Simulation summary

Formula, Symmetry, Case, Theory, Mean atomic volume [Å3/atom], experiment
Sr3NiO5, #11, -, r2SCAN+U, 14, -
(AsF3)(BF3), #14, -, DFT-r2SCAN, 15, -
NaMn3AlO8, #4, -, DFT-HSE06, 10, -
Cu4AgZn4Ga, #83, -, r2SCAN+rVV10, 13, -
cobalt ditelluride, #164, -, r2SCAN+rVV10, 22, CoTe2 (Pnnm): volume 21.60 Å³/atom (diffraction)
GeSe3, #9, -, r2SCAN+rVV10, 31, -
Cu2Cr2GeO6, #12, -, r2SCAN+U, 12, -
Ag2MgSnSe4, #121, -, r2SCAN+rVV10, 27, -
Co3AuO6, #14, non-spin-polarized, r2SCAN+U, 9, -
Sr3LaWN5, #33, -, DFT-r2SCAN, 18, -
AuAlWO6, #7, -, DFT-r2SCAN, 11, -
BaAg4O3, #1, -, DFT-r2SCAN, 17, -
Ag3ZnO2, #157, -, DFT-r2SCAN, 14, -
Cs2ErInBr6, #15, -, r2SCAN+rVV10, 37, -
Ni3Cu3Te, #38, -, DFT-r2SCAN, 14, -
Li5AlS4, #62, -, DFT-r2SCAN, 18, -
SrAg5Bi3, #62, -, DFT-r2SCAN, 25, -
NiSe4, #4, -, r2SCAN+rVV10, 23, -
Cd4AlPTe4, P21, -, r2SCAN+rVV10, 31, -
BaSiBi, #63, -, DFT-r2SCAN, 34, -
SrCaTiO4, #129, -, r2SCAN+rVV10, 13, -
InHf3N5, #8, -, DFT-r2SCAN, 13, -
Cu5Co13O24, #1, -, r2SCAN+U, 10, -
ScNiZn3Bi4, #160, -, r2SCAN+rVV10, 24, -